Simulation summary

HfO$_2$ [C2/m]
functional: hybrid DFT (HSE06)
volume: 14.3 Å³ per atom
experiment: HfO2 (P21/c): volume = 11.53 Å³/atom (diffraction)

GaNiFeNb [I$\bar{4}$m2], (100) facet, film thickness 5.8 Å
functional: DFT (r2SCAN)
surface energy: 2.47 J/m²